DFT results

When the (001) surface of Fe [Fm-3m] (13.6 Å film) is calculated with PBEsol (remark: doubtful), the mean nearest-neighbour distance is 2.346 Å, the vertical distance between the film's topmost and bottommost nuclei is 11.76 Å and the smallest interatomic separation is 2.326 Å.
When N-site P (P_N) (next to 3 Hf and 3 Nb) in NbZr2Hf2N5 [R3m] (1 in 20) is calculated with PBE (remark: doubtful), the substitutional energy is 2.17 eV.
We ran PBEsol on NiFe [R-3m] and found that its ΔHf is 0.03 eV/atom.
We ran PBEsol on the (100) face of Sn4PbSe5 [I4/mmm] (6.3 Å film) and found that its surface formation energy is 0.54 J/m^2.
We ran PBE on the (110) surface of InN [F-43m] (3.5 Å film) and found that its ionization potential (IP) is 5.32 eV.
When SnHfSe4 [Pc] is calculated with MACE-MPA-0 (machine-learned potential) (remark: doubtful: it relaxed to a cell whose proportions differ from the given one's by over 8%), the ΔHf is -0.69 eV/atom.
When the (10-10) face of VZrN2 [R-3m] (3.6 Å film) is calculated with PBEsol, the E_vac − EF is 3.78 eV.
When Al3P2As [P3m1] is calculated with PET-OMat-S (machine-learned potential), the compression modulus is 77 GPa.
When CaN2 [I4/mmm] is calculated with PBE, the DOS near EF (about ±0.4 eV) is 0.473 states/eV per atom.
We ran rev-vdW-DF2 on a neutral Se vacancy (site 2 of 3) in W2Mo2Se3Te5 [P3m1] (36-atom cell) and found that its calculated largest eigenvalue gap in the neighborhood of the Fermi level is 0.207 eV and its calculated E_gap (HOMO-LUMO) is 0.207 eV.
When zinc-blende CdSe is calculated with r2SCAN+D3(BJ), the electron band mass is 0.10 m0. Measurements on CdSe (F-43m) find an electron mass of 0.119 m_e (film, doped, 10.5 nm, 4.2 K, cyclotron resonance).
When AgAu2Pt3 [Amm2] is calculated with PBEsol, the V/N is 15.9 Å^3/atom.
We ran r2SCAN+D4 on a sheet of Bi3SbTe6 [Cm] (3 layers) (remark: doubtful) and found that its ionization potential (IP) is 5.15 eV.
We ran PW91 on AuK2RbO [P4/mmm] and found that its ΔHf is -0.76 eV/atom.
We ran PBE on a neutral Hf vacancy (site 1 of 2) in Hf3TaNb2C6 [P-3m1] (36-atom cell) and found that its mean outward NN displacement Δr around the defect is 0.069 Å and its maximum displacement of a host atom from its unrelaxed position is 0.069 Å.
When a (11-20) film of VB2 (about 8 Å thick, with Mo for the outermost V) is calculated with PBE, the E_vac − EF is 5.11 eV.
We ran PBE on WTeMoO9 [P3m1] and found that its V/N is 13.8 Å^3/atom.
When the (11-20) face of SrBaNF [R3m] (3.8 Å film) is calculated with HSE06@PBE, the calculated band gap Eg is 1.32 eV.
We ran LDA on the (001) surface of rock-salt PbTe [Fm-3m] (16.1 Å film) and found that its conduction band minimum below the vacuum level is 3.96 eV. When PbTe (Fm-3m) is measured, the electron affinity is 4.6 eV (photoemission).
We ran r2SCAN on PtAuSn8 [C2] and found that its unit-cell parameter a is 6.482 Å, its unit-cell parameter b is 11.69 Å and its unit-cell parameter c is 6.533 Å.
We ran MACE-MPA-0 (machine-learned potential) on Cu2AgNi [P21/m] and found that its V/N is 13.4 Å^3/atom.
When a sheet of Bi3SbSe3Te3 is calculated with PBEsol (remark: doubtful), the conduction band minimum below the vacuum level is 4.87 eV.
When the (010) face of alumotantite (TaAlO4) (5.6 Å film) is calculated with PBE0@PBE, the calculated band gap Eg is 7.07 eV.
When Sb-site Pb (Pb_Sb) in half-Heusler CoTiSb (1 in 8) is calculated with TPSS (remark: doubtful), the total spin magnetic moment of the cell is 0.000 Bohr magnetons and the maximum atom-resolved spin moment is 0.000 Bohr magnetons.
When the (111) face of fcc Au (9.4 Å film) is calculated with SevenNet-l3i5 (machine-learned potential), the surface formation energy is 0.73 J/m^2. In the lab, Au (fcc, Fm-3m) shows a mean surface energy of 1.4 J/m².
We ran PBE on Cl substituting for Se (next to 1 Hf and 2 Ta) in a sheet of HfTaSe4 (6.25% Cl) and found that its E_vac − EF is 4.82 eV.
We ran PET-MAD-S 1.6 (machine-learned potential) on Sc2YN3 [P2/m] and found that its compression modulus is 171 GPa.
When Al2PAs [R3m] is calculated with HSE06@PBE, the calculated minimum direct band gap is 2.877 eV.
When the (010) face of Cu3AgCo [Imm2] (3.7 Å film) is calculated with PET-OMat-S (machine-learned potential), the surface formation energy is 1.48 J/m^2.
When Zn2InGaAl2O8 [C2/m] is calculated with PBEsol, the ΔHf is -2.20 eV/atom.
We ran PBE on the (110) face of Zn2GeO4 [I-42d] (10.1 Å film) and found that its ionization potential (IP) is 7.81 eV.
When a neutral W vacancy (V_W) in W2B [I4/mcm] (under -2% of biaxial strain in the (001) plane, 24-atom cell, W-rich) is calculated with PW91 (remark: doubtful: it includes the strain energy of another functional's geometry), the E_form is 2.26 eV.